DFT results

Compound  Symmetry  Case  experiment  Method  Remark  Result
orthorhombic In2GaSb3  #44  -  -  MACE-MPA-0 (machine-learned potential)  -  arithmetic mean of the Voigt and Reuss shear moduli 20.30 GPa; Young's modulus E in the Hill approximation 52.74 GPa; Poisson's ratio (Voigt–Reuss–Hill average) 0.299; hardness (Vickers, empirical estimate) 3.066 GPa; longitudinal wave speed c_L in a polycrystal 3.610 km/s; transverse wave speed c_T in a polycrystalline solid 1.933 km/s
orthorhombic Fe4Ni  #69  -  -  MACE-MPA-0 (machine-learned potential)  -  arithmetic mean of the Voigt and Reuss shear moduli 73.69 GPa; Young's modulus E in the Hill approximation 196.2 GPa; Poisson's ratio (Voigt–Reuss–Hill average) 0.331; longitudinal wave speed c_L in a polycrystal 6.072 km/s; transverse wave speed c_T in a polycrystalline solid 3.049 km/s; Debye temperature (elastic) 446.9 K
YLuF6  P2/m  -  -  PET-MAD-S 1.6 (machine-learned potential)  -  arithmetic mean of the Voigt and Reuss shear moduli 40.57 GPa; Young's modulus E in the Hill approximation 105.2 GPa; Poisson's ratio (Voigt–Reuss–Hill average) 0.297; longitudinal wave speed c_L in a polycrystal 5.039 km/s; transverse wave speed c_T in a polycrystalline solid 2.709 km/s; Debye temperature (elastic) 372.0 K
rhombohedral Zn2CuGeO4  #160  -  -  SevenNet-0 (machine-learned potential)  -  arithmetic mean of the Voigt and Reuss shear moduli 19.48 GPa; Young's modulus E in the Hill approximation 54.96 GPa; Poisson's ratio (Voigt–Reuss–Hill average) 0.411; longitudinal wave speed c_L in a polycrystal 4.844 km/s; transverse wave speed c_T in a polycrystalline solid 1.882 km/s; Debye temperature (elastic) 273.8 K
trigonal SnSi3C4  #156  -  -  PET-OMat-S+D3(BJ) (machine-learned potential)  -  arithmetic mean of the Voigt and Reuss shear moduli 144.3 GPa; Young's modulus E in the Hill approximation 342.3 GPa; C11 377.4 GPa; C12 88.26 GPa; C13 60.70 GPa; C33 465.9 GPa
orthorhombic MgAg2SiTe4  #39  -  -  SevenNet-0 (machine-learned potential)  -  arithmetic mean of the Voigt and Reuss shear moduli 7.84 GPa; Young's modulus E in the Hill approximation 21.87 GPa; ω_max(Γ) of the simulation cell 337.8 cm^-1; energy per atom referenced to the I-4 atomic arrangement 55.22 meV per atom
rhombohedral NaYS2 (sodium yttrium sulfide)  #166  -  -  PET-MAD-S 1.6 (machine-learned potential)  -  arithmetic mean of the Voigt and Reuss shear moduli 34.10 GPa; Young's modulus E in the Hill approximation 83.11 GPa; C11 113.3 GPa; C12 27.24 GPa; C13 24.11 GPa; C33 74.59 GPa
trigonal In2AuSb3  #164  -  -  PET-OMat-S (machine-learned potential)  -  arithmetic mean of the Voigt and Reuss shear moduli 10.75 GPa; Young's modulus E in the Hill approximation 29.91 GPa; C11 57.08 GPa; C12 32.93 GPa; C13 44.92 GPa; C33 57.44 GPa
wurtzite aluminium antimonide  -  at the lattice parameters of GaSb  unstrained AlSb (F-43m): shear modulus = 32.5 GPa (isotropic average); unstrained AlSb (zincblende, F-43m): Young's modulus = 79.4 GPa (isotropic polycrystal average)  PBEsol  -  arithmetic mean of the Voigt and Reuss shear moduli 28.54 GPa; Young's modulus E in the Hill approximation 73.60 GPa; C11 100.2 GPa; C12 41.41 GPa; C13 31.29 GPa
hcp palladium  -  -  Pd (Fm-3m): shear modulus = 46 GPa, Young's modulus = 123 GPa (polycrystal, conventional grain size), Poisson's ratio = 0.393 (polycrystal, static optical interferometry), longitudinal speed of sound = 4.68 km/s (polycrystal); Pd (fcc, Fm-3m): transverse speed of sound = 1900 m/s  MEAM (force field)  -  arithmetic mean of the Voigt and Reuss shear moduli 52.82 GPa; Young's modulus E in the Hill approximation 145.3 GPa; ΔE vs. FCC 19.97 meV per atom; Poisson's ratio (Voigt–Reuss–Hill average) 0.376; longitudinal wave speed c_L in a polycrystal 4.700 km/s; transverse wave speed c_T in a polycrystalline solid 2.098 km/s
rhombohedral Hf2Zr2C3P  #166  -  -  PET-MAD-S 1.6 (machine-learned potential)  -  arithmetic mean of the Voigt and Reuss shear moduli 136.7 GPa; Young's modulus E in the Hill approximation 330.8 GPa; C11 365.9 GPa; C12 94.97 GPa; C13 109.6 GPa; C33 352.3 GPa
rock-salt aluminium nitride  -  -  AlN (P63mc): shear modulus = 130.8 GPa, Young's modulus = 308 GPa (298 K)  PBE  -  arithmetic mean of the Voigt and Reuss shear moduli 220.8 GPa; Young's modulus E in the Hill approximation 509.9 GPa; C11 424.0 GPa; C12 157.3 GPa; C44 309.5 GPa
L12 Pt3Ga  #221  -  -  MACE-MPA-0 (machine-learned potential)  -  arithmetic mean of the Voigt and Reuss shear moduli 63.81 GPa; Young's modulus E in the Hill approximation 174.0 GPa; C11 267.1 GPa; C12 184.9 GPa; C44 85.74 GPa; Poisson's ratio (Voigt–Reuss–Hill average) 0.363
monoclinic WCr7  #10  -  -  PET-OMat-S (machine-learned potential)  -  arithmetic mean of the Voigt and Reuss shear moduli 119.0 GPa; Young's modulus E in the Hill approximation 300.5 GPa; Poisson's ratio (Voigt–Reuss–Hill average) 0.263; longitudinal wave speed c_L in a polycrystal 6.320 km/s; transverse wave speed c_T in a polycrystalline solid 3.583 km/s; Debye temperature (elastic) 514.2 K
tetragonal SrNi2GaSi  #107  -  -  PET-OMat-S (machine-learned potential)  -  arithmetic mean of the Voigt and Reuss shear moduli 27.49 GPa; Young's modulus E in the Hill approximation 72.03 GPa; C11 136.8 GPa; C12 17.63 GPa; C13 49.46 GPa; C33 73.02 GPa
2H-tungsten(IV) telluride  #194  -  WTe2 (Pmn21): Young's modulus = 149.1 GPa (monolayer)  optB88-vdW  -  arithmetic mean of the Voigt and Reuss shear moduli 25.90 GPa; Young's modulus E in the Hill approximation 63.13 GPa; C11 124.3 GPa; C12 30.12 GPa; C13 10.94 GPa
rock-salt magnesium monosulfide  #225  -  -  PBEsol  -  arithmetic mean of the Voigt and Reuss shear moduli 54.91 GPa; Young's modulus E in the Hill approximation 133.6 GPa; C11 153.0 GPa; C12 41.11 GPa; C44 54.22 GPa
cubic Au (gold)  #225  -  shear modulus = 28.5 GPa (polycrystal, hard drawn), Young's modulus = 82.7 GPa (298 K), C11 = 186 GPa (fcc, single crystal, 298 K), C12 = 157 GPa (single crystal, 298 K, adiabatic), C44 = 42.4 GPa (cubic, 298 K)  PET-OMAD-S (machine-learned potential)  -  arithmetic mean of the Voigt and Reuss shear moduli 17.33 GPa; Young's modulus E in the Hill approximation 50.20 GPa; C11 176.7 GPa; C12 153.3 GPa; C44 22.59 GPa
orthorhombic Nb2MoSi6  #71  -  -  PET-OMat-S (machine-learned potential)  -  arithmetic mean of the Voigt and Reuss shear moduli 131.3 GPa; Young's modulus E in the Hill approximation 315.0 GPa; Poisson's ratio (Voigt–Reuss–Hill average) 0.199; longitudinal wave speed c_L in a polycrystal 7.793 km/s; transverse wave speed c_T in a polycrystalline solid 4.776 km/s; Debye temperature (elastic) 644.8 K
tetragonal LiPt6Pd  #123  -  -  PET-OMat-S (machine-learned potential)  -  arithmetic mean of the Voigt and Reuss shear moduli 76.61 GPa; Young's modulus E in the Hill approximation 204.0 GPa; C11 274.1 GPa; C12 174.2 GPa; C13 161.2 GPa; C33 274.4 GPa
trigonal PbSi11  #156  -  -  SevenNet-l3i5 (machine-learned potential)  -  arithmetic mean of the Voigt and Reuss shear moduli 31.81 GPa; Young's modulus E in the Hill approximation 83.00 GPa; C11 127.9 GPa; C12 48.98 GPa; C13 46.49 GPa; C33 101.4 GPa
orthorhombic Ga2AlNAs2  #44  -  -  MACE-MPA-0+D3(BJ) (machine-learned potential)  doubtful: it relaxed to a cell whose proportions differ from the given one's by over 8%  arithmetic mean of the Voigt and Reuss shear moduli 30.49 GPa; Young's modulus E in the Hill approximation 82.10 GPa; Poisson's ratio (Voigt–Reuss–Hill average) 0.346; hardness (Vickers, empirical estimate) 4.604 GPa; longitudinal wave speed c_L in a polycrystal 5.038 km/s; transverse wave speed c_T in a polycrystalline solid 2.443 km/s
Hg2BeTe3  P3m1  -  -  PBEsol  doubtful: the k-mesh, or the interpolation on it, may be too coarse  arithmetic mean of the Voigt and Reuss shear moduli 15.27 GPa; Young's modulus E in the Hill approximation 41.19 GPa; C11 62.00 GPa; C12 34.79 GPa; C13 32.47 GPa; C33 88.61 GPa
tetragonal Mg5SeTe4  #82  -  -  PET-OMat-S+D3(BJ) (machine-learned potential)  -  arithmetic mean of the Voigt and Reuss shear moduli 10.92 GPa; Young's modulus E in the Hill approximation 29.98 GPa; C11 51.10 GPa; C12 31.45 GPa; C13 35.12 GPa; C33 46.97 GPa
hexagonal Lu2GaBiO6  #187  -  -  MACE-MPA-0+D3(BJ) (machine-learned potential)  -  arithmetic mean of the Voigt and Reuss shear moduli 46.16 GPa; Young's modulus E in the Hill approximation 126.0 GPa; C11 234.9 GPa; C12 156.4 GPa; C13 114.4 GPa; C33 185.0 GPa
KMnH3  Pm-3m  on the lattice of RbMnH3  -  SevenNet-0 (machine-learned potential)  -  arithmetic mean of the Voigt and Reuss shear moduli 22.34 GPa; Young's modulus E in the Hill approximation 50.15 GPa; Poisson's ratio (Voigt–Reuss–Hill average) 0.122; longitudinal wave speed c_L in a polycrystal 4.522 km/s; transverse wave speed c_T in a polycrystalline solid 2.966 km/s; Debye temperature (elastic) 414.7 K
SrFCl  P4/nmm  -  C11 = 93.8 GPa (ultrasonic and Brillouin scattering), C12 = 29.6 GPa (ultrasonic and Brillouin scattering), C33 = 76.8 GPa (ultrasonic and Brillouin scattering)  SevenNet-l3i5 (machine-learned potential)  -  arithmetic mean of the Voigt and Reuss shear moduli 22.38 GPa; Young's modulus E in the Hill approximation 58.06 GPa; C11 83.98 GPa; C12 24.66 GPa; C13 36.72 GPa; C33 65.47 GPa
Hg2ZnSTe2  P3m1  -  -  PBE  -  arithmetic mean of the Voigt and Reuss shear moduli 7.35 GPa; Young's modulus E in the Hill approximation 20.74 GPa; C11 45.98 GPa; C12 37.84 GPa; C13 27.66 GPa; C33 76.35 GPa
Co3Pt  Pm-3m  -  -  SevenNet-l3i5 (machine-learned potential)  -  arithmetic mean of the Voigt and Reuss shear moduli 99.87 GPa; Young's modulus E in the Hill approximation 257.9 GPa; C11 288.5 GPa; C12 164.2 GPa; C44 137.2 GPa; Poisson's ratio (Voigt–Reuss–Hill average) 0.291
rhombohedral CoCu  #166  -  -  EAM (force field)  -  arithmetic mean of the Voigt and Reuss shear moduli 61.05 GPa; Young's modulus E in the Hill approximation 159.9 GPa; total energy with respect to the Cmmm structure -42.78 meV per atom; Poisson's ratio (Voigt–Reuss–Hill average) 0.310; longitudinal wave speed c_L in a polycrystal 4.995 km/s; transverse wave speed c_T in a polycrystalline solid 2.621 km/s
rhombohedral CsPd2O3  #166  -  -  MACE-MPA-0 (machine-learned potential)  -  arithmetic mean of the Voigt and Reuss shear moduli 18.76 GPa; Young's modulus E in the Hill approximation 50.21 GPa; C11 92.61 GPa; C12 46.00 GPa; C13 28.35 GPa; C33 79.71 GPa
GeSi7  I-42m  -  -  PET-MAD-S 1.6 (machine-learned potential)  -  arithmetic mean of the Voigt and Reuss shear moduli 54.07 GPa; Young's modulus E in the Hill approximation 133.8 GPa; C11 137.6 GPa; C12 58.60 GPa; C13 58.39 GPa; C33 137.7 GPa